crystal & space group & case & functional & volume [Å³/atom] & lab value \\
\hline
MgSn3N & Pm-3m, No. 221 & - & PET-OMat-S (machine-learned potential) & 22.5 & - \\
KS & P63/mmc, No. 194 & NiAs-type before relaxation & DFT-PBEsol & 26.7 & - \\
ZnPb3S4 & R-3m, No. 166 & - & DFT-r2SCAN & 23.8 & - \\
In3AuAl3Ge2 & P-62m, No. 189 & under biaxial strain of +1.2% in the (10-10) plane & DFT-PBEsol & 20.0 & - \\
AuPbBi & P3m1 & - & MS0 & 28.2 & - \\
C10H6Se2 & P-1, No. 2 & - & r2SCAN+D3(BJ)-ATM & 11.8 & volume = 12.25 Å³/atom (298 K, diffraction) \\
C20H8S2 & P21/c, No. 14 & pressurized to 4.5 GPa & r2SCAN+D3(BJ) & 8.8 & C20H8S2 (P21/c) at ambient pressure: volume = 10.75 Å³/atom (173 K, diffraction) \\
MgGeO3 & Pbca, No. 61 & - & DFT-HSE06 & 11.3 & MgGeO3 (C2/c): volume = 10.88 Å³/atom (293 K, diffraction) \\
Cu10AlPt & P-62m & - & MACE-MPA-0 (machine-learned potential) & 12.5 & - \\
Bi5As4Te & Immm, No. 71 & pressurized to 3 GPa & SevenNet-l3i5 (machine-learned potential) & 27.4 & - \\
SnGe5S6 & P2/m & - & DFT-r2SCAN & 20.4 & - \\
PbHgZnSe3 & P3m1, No. 156 & - & AM05 & 29.6 & - \\
Co3CuAg4 & P3m1, No. 156 & - & rVV10 & 14.9 & - \\
Mg2SnO4 & C2/m, No. 12 & - & DFT-r2SCAN & 11.4 & - \\
PtLi & Pmmn, No. 59 & - & SevenNet-l3i5 (machine-learned potential) & 14.7 & PtLi (P-6m2): volume = 13.62 Å³/atom (diffraction) \\
Ag2ZnSiS4 & Pc & +1.5% uniaxial strain along [001] & DFT-HSE06 & 21.2 & - \\